Calculated properties

CsAt in Pm-3m, no. 221
functional: r2SCAN+rVV10
shear modulus: 8 GPa
Young's modulus E: 21 GPa

Cs2RuIr7Te16 in Pm
functional: r2SCAN+rVV10
shear modulus: 37 GPa
Young's modulus E: 95 GPa

TaMoB2 in P21/m
functional: r2SCAN
shear modulus: 212 GPa
Young's modulus E: 517 GPa

Ti2O in Fd-3m, no. 227
functional: r2SCAN
heat of formation: -1.83 eV/atom

LaCr4C4 in I4/m, no. 87, neutral C vacancy defect
functional: r2SCAN
change in net spin moment caused by a single vacancy: 1.88 Bohr magnetons

(001)-oriented Ru3Ga surface in C2/m, no. 12, sites: 2
functional: the study of adsorption in the RPA (on RPBE's orbitals and structures)
RPA site-preference energy of CO (top minus best other site): -0.05 eV

LiOH·H2O in Ama2, no. 40
functional: r2SCAN+rVV10
V/N: 7.3 Å³ per atom
experiment: LiH3O2 (C2/m): volume 7.59 Å³/atom (diffraction)

ScTiCo2Si2 in P21/m, no. 11
functional: r2SCAN
decomposition energy (negative if stable): 14 meV per atom
electronic density of states at the Fermi level N(EF): 0.30 per eV per atom

Y4RhPd15 in P4/mmm
functional: r2SCAN
bulk modulus: 146 GPa

ScNbF7 in P42nm
functional: BEEF-vdW
heat of formation: -3.47 eV/atom

Na3La8CuNb4O24 in P-1
functional: r2SCAN
bulk modulus: 115 GPa

Hf3O3N2 in Cmc21, no. 36
functional: an optimally tuned hybrid with spin-orbit coupling
theoretical energy band gap: 4.89 eV

KBa3Cu8S8 in Pm, no. 6
functional: r2SCAN
heat of formation: -1.01 eV/atom

InOF in Pmmn, no. 59
functional: rev-vdW-DF2
density ρ: 6.25 g cm⁻³
decomposition energy (negative if stable): 59 meV per atom
experiment: InOF (Fddd): density 6.6 g/cm³

Sn2GeS3 in Pnma, no. 62
functional: r2SCAN+rVV10
V/N: 23.5 Å³ per atom

Pt2GaGe in Pmc21, no. 26
functional: r2SCAN
shear modulus: 57 GPa
Young's modulus E: 151 GPa